{"formula": "cesium hafnium chloride", "sg": "Fm-3m", "case": "(110) plane strained biaxially by +3%", "xc": "HSE06", "calculated VBM–CBM gap [eV]": 5.2, "experiment": "unstrained Cs2HfCl6 (Fm-3m): optical gap 5.6 eV (powder, photoluminescence excitation maximum of the intrinsic 375 nm emission)"}